Ca4Sc2Mn2O11 in P4/mmm (on the lattice of Ca4Al2Mn2O11) was studied in GGA-PBE, where its maximum site-projected spin moment equals 2.217 μB.

Within GGA-PBE, Al2NP in P3m1, trigonal (at 10 GPa) is found to have a lowest optical-branch frequency at the BZ center (negative for an imaginary mode) of 62.44 cm^-1.

Within GGA-PBEsol, InGa4P4Sb in R3m (-1% uniaxial strain along [0001]) is found to have a mean transverse strain ε_trans of 0.211 %.

vacancy-ordered double perovskite Cs2SnCl6 in Fm-3m was studied in HSE06@PBE, where its theoretical band-gap energy equals 4.03 eV. In experiments on it, the band gap is 3.9 eV (vacancy-ordered double perovskite).

Ni2Sn in P63/mmc was studied in DFT-LDA, where its density of states within about 0.2 eV of the Fermi energy equals 0.610 states/eV per atom.

corundum-type Cr2O3 was studied in PBE+U, where its maximum site-projected spin moment equals 2.912 μB. In experiments on Cr2O3 (R-3c), the ordered moment is 2.76 μB (corundum, for Cr).

Within HSE06@PBE, Hg6Si2O7 in C2/m, monoclinic (+1.6% uniaxial strain along [100]) is found to have a theoretical band-gap energy of 1.94 eV.

Na6ZnSb2 in C2/m, monoclinic was studied in r²SCAN, where its density ρ equals 2.976 g/cm^3, its average nearest-neighbor distance equals 3.022 Å, its lattice parameter a equals 9.178 Å, its b lattice parameter equals 5.288 Å, its lattice constant c equals 10.73 Å and its β (conventional cell) equals 106.7 degrees.

face-centered cubic Nb was studied in GFN1-xTB (tight binding) (remark: doubtful: the cell is unstable against strain in DFT), where its C11 equals 31.99 GPa, its C12 equals 114.8 GPa and its C44 equals -31.91 GPa.

Within GGA-PBE, fluorite-type AuAl2 is found to have a V/N of 18.5 Å^3/atom. In the lab, it shows a volume of 18.00 Å³/atom (diffraction).

As2PBr in P3m1, trigonal was studied in PET-OMat-S (machine-learned potential) (remark: doubtful: it includes the strain energy of another functional's geometry), where its formation energy from the elements equals 0.02 eV atom⁻¹.

WCrS2Se2 in P3m1, trigonal (+3.38% shear strain between [11-20] and [0001]) was studied in HSE03, where its theoretical band-gap energy equals 0.39 eV.

WTaS4 in P-6m2, hexagonal was studied in TPSS, where its density of states within about 0.2 eV of the Fermi energy equals 0.384 states/eV per atom.

Within GGA-PBE, ZrAl2Sn in Pmm2, orthorhombic (+1% uniaxial strain along [100]) is found to have a V/N of 20.3 Å^3/atom.

Within HSE06@PBE, BaPbF4 in P4/nmm, tetragonal is found to have a theoretical band-gap energy of 5.17 eV.

PdNiTe4 in P2/m, monoclinic (+0.75% shear strain between [010] and [100]) was studied in GGA-PBE, where its theoretical band-gap energy equals 0.00 eV.